{"formula": "hcp Mo", "xc": "RPBE", "average volume per atom [Å^3/atom]": 16.4, "measured": "Mo (Im-3m): volume = 15.59 Å³/atom (diffraction)"}